With HISS, we obtain for MoP (P-6m2) (-2% biaxial strain in the (11-20) plane) a calculated E_gap of 0.00 eV. Measurements on unstrained MoP (P-6m2) find a band gap of 0 eV (a metal, no gap).
With vdW-DF-cx, we obtain for LiNbO3-type lithium tantalate (+1.5% biaxial strain in the (0001) plane) a total energy per atom referenced to zero strain of 3.311 meV/atom and an average in-plane normal stress (+ tensile, − compressive) of 3.274 GPa.
With MS0, we obtain for Cd2BeSe3 (P3m1) an electron effective mass m* of 0.14 m0.
Calculations on SnS2 (Pnnm) (on the lattice of PbS2) with vdW-DF2 yield a lowest zone-center optical phonon frequency (negative if imaginary) of -74.58 cm^-1.